Calculated properties

CaCd₅O₆ (space group P-62m, no. 189) | MACE-MPA-0 (machine-learned potential) | lowest optical phonon frequency at Γ (imaginary shown as negative) 65.98 cm-1
ZrTiCo₂P₂ (space group P-4m2, no. 115) | DFT (r2SCAN) | lowest optical phonon frequency at Γ (imaginary shown as negative) 165.3 cm-1 | average ε_∞ 16.90 | long-wavelength refractive index n_∞ averaged over polarisation directions 4.111
IrPt (space group R-3m, no. 166), (10-10)-plane biaxial strain: +3%, cell clamped out of plane | DFT (PBEsol) | lowest optical phonon frequency at Γ (imaginary shown as negative) 93.07 cm-1
AsI₃, two-dimensional structure | PET-MAD-S 1.6 (machine-learned potential) | lowest optical phonon frequency at Γ (imaginary shown as negative) -26.99 cm-1
La2Se2HI (space group Pmm2) | MACE-MPA-0+D3(BJ) (machine-learned potential) | lowest optical phonon frequency at Γ (imaginary shown as negative) 26.47 cm-1
CdHgTe₂ (space group P3m1, no. 156), -3% strain along the [11-20] axis, no transverse cell relaxation | PET-OMAD-S (machine-learned potential) | lowest optical phonon frequency at Γ (imaginary shown as negative) 17.57 cm-1
α-Ta2C (space group P-3m1) | DFT (PBEsol) | lowest optical phonon frequency at Γ (imaginary shown as negative) 128.3 cm-1
15R-SiC, -0.5% biaxial strain parallel to (0001) | DFT (r2SCAN) | lowest optical phonon frequency at Γ (imaginary shown as negative) 170.5 cm-1 | average ε_∞ 6.591 | long-wavelength refractive index n_∞ averaged over polarisation directions 2.567 | signed birefringence (n_ε − n_ω) 0.051; vs lab value: SiC (15-layer polytype, R3m): size of the birefringence = 0.0474 (doped, at 584 nm, interference fringes in a prism); unstrained SiC (15R, R3m): electronic permittivity = 6.52 (in the basal plane, 300 K), refractive index = 2.6503 (at 589 nm, in the basal plane, prism minimum deflection)
rock-salt LiCl (space group Fm-3m), +1% biaxial strain in the (001) plane | PBE+D4 | lowest optical phonon frequency at Γ (imaginary shown as negative) 171.6 cm-1
TiAgGe (space group I4/mmm, no. 139) | PET-OMat-S (machine-learned potential) | lowest optical phonon frequency at Γ (imaginary shown as negative) 49.77 cm-1
ScZnInO₄ (space group R3m, no. 160) | MACE-MPA-0 (machine-learned potential) | lowest optical phonon frequency at Γ (imaginary shown as negative) 77.66 cm-1
Cd₂PI (space group R3m, no. 160), -1.5% biaxial strain parallel to (0001) | PET-OMat-S+D3(BJ) (machine-learned potential) | lowest optical phonon frequency at Γ (imaginary shown as negative) 20.82 cm-1